Calculated properties

## LuCo₃ [R-3m]
rVV10 results
E_f: -0.23 eV/atom

## Ni₂B [I4/mcm]
BLYP results
E_f: -0.16 eV/atom
measured: formation enthalpy = -0.22 eV/atom (tetragonal, 298 K)

## gamma′-Ni3Al [Pm-3m]
MACE-MPA-0 (a learned potential that was trained on PBE), at its own relaxed structure and not DFT's results
E_f: -0.43 eV/atom
measured: formation enthalpy = -153 kJ/mol, or -0.397 eV/atom (298 K, Knudsen effusion mass spectrometry)

## BaMnF4 [Cmc21]
PBE+U results
E_f: -3.60 eV/atom

## BaMn₂P₂ [I4/mmm]
HSE06 results
E_f: -1.02 eV/atom

## SmAlO₃ [Pnma]
r²SCAN+D3 results
E_f: -3.67 eV/atom
measured: formation enthalpy = -1790 kJ/mol (perovskite, 298 K)

## Heusler Ni₂MnSn
r²SCAN, corrected for spin-orbit coupling results
E_f: -0.24 eV/atom
measured: formation enthalpy = -118.8 kJ/mol (298 K, direct reaction calorimetry)

## ilmenite MgTiO₃
HSE06 results
E_f: -3.10 eV/atom
measured: formation enthalpy = -3.26 eV/atom (298 K, Kubaschewski's thermochemical tables)

## γ-Ge₃N₄
vdW-DF-cx results
E_f: -0.13 eV/atom
measured: Ge3N4 (phase not stated): formation enthalpy = -65.3 kJ/mol (298 K)

## TlBiTe₂ [R-3m]
HSEsol results
E_f: -0.32 eV/atom

## ZrI₃ [Pmmn]
r2SCAN results
E_f: -1.13 eV/atom
measured: ZrI3 (phase not stated): formation enthalpy = -397.48 kJ/mol (298 K)

## Na₂SiO₃ [Cmc2₁]
vdW-DF-cx results
E_f: -2.41 eV/atom
measured: formation enthalpy = -1526 kJ/mol, or -2.6358 eV/atom (298 K)

## C14 TiMn₂
r2SCAN results
E_f: -0.13 eV/atom
measured: formation enthalpy = -86.75 kJ/mol (298 K, drop calorimetry)

## cubic Hf₃N₄ [I-43d]
r2SCAN results
E_f: -1.82 eV/atom

## Cd₂SnO₄ [Pbam]
r²SCAN0 results
E_f: -1.53 eV/atom

## m-ZrO₂
r²SCAN+D3 results
E_f: -3.77 eV/atom
measured: formation enthalpy = -259 kcal/mol (monoclinic, 298 K)

## cubic EuF₂
revPBE+D3 results
E_f: -3.74 eV/atom
measured: formation enthalpy = -1188 kJ/mol, or -4.104 eV/atom

## spinel HgCr₂S₄
LDA results
E_f: -0.55 eV/atom

## chalcopyrite MnGeAs₂
r²SCAN+D4 results
E_f: -0.20 eV/atom

## tetragonal Fe₂B [I4/mcm]
revTPSS results
E_f: -0.36 eV/atom
measured: formation enthalpy = -71 kJ/mol

## antifluorite Rb₂O
HSE06+D3 results
E_f: -1.07 eV/atom
measured: formation enthalpy = -330 kJ/mol (antifluorite, 298 K)

## brucite (Mg(OH)₂)
MACE-MPA-0 (a learned potential that was trained on PBE), at its own relaxed structure and not DFT's results
E_f: -1.69 eV/atom
measured: formation enthalpy = -925 kJ/mol, or -1.92 eV/atom (trigonal)

## HoIr [Pm-3m]
vdW-DF2 results
E_f: -1.05 eV/atom
measured: formation enthalpy = -161 kJ/mol (298 K, high temperature calorimetry)

## rutile ZnF₂ [P4₂/mnm]
r²SCANh results
E_f: -2.65 eV/atom
measured: formation enthalpy = -764.4 kJ/mol, or -2.641 eV/atom (298 K, fluorine bomb calorimetry)

## rock-salt CsH [Fm-3m]
PBEsol results
E_f: -0.20 eV/atom
measured: formation enthalpy = -54.2 kJ/mol (at 298 K, from a table of recommended values)

## IrO₂ [P4₂/mnm]
r²SCAN, corrected for spin-orbit coupling results
E_f: -0.98 eV/atom
measured: formation enthalpy = -243 kJ/mol (298 K, Barin thermochemical tables)

## Sr₂CuO₂Cl₂ [I4/mmm]
revPBE results
remark: it relaxed far from the starting structure
E_f: -1.96 eV/atom

## HT-LiCoO₂
r²SCANh results
E_f: -1.81 eV/atom
measured: formation enthalpy = -679.6 kJ/mol, or -1.761 eV/atom (powder, 300 K)

## SrSn₂Se₄ [Fdd2]
rVV10 results
E_f: -0.83 eV/atom

## monoclinic CuF₂
HSE06+D3 results
E_f: -1.77 eV/atom
measured: formation enthalpy = -544 kJ/mol (298 K, thermochemical tables)

## Na₂ZnGe₂S₆ [Cc]
optB88-vdW results
E_f: -0.78 eV/atom

## Cs3Sb2I9 [P-3m1]
HSE06+D3 results
E_f: -1.00 eV/atom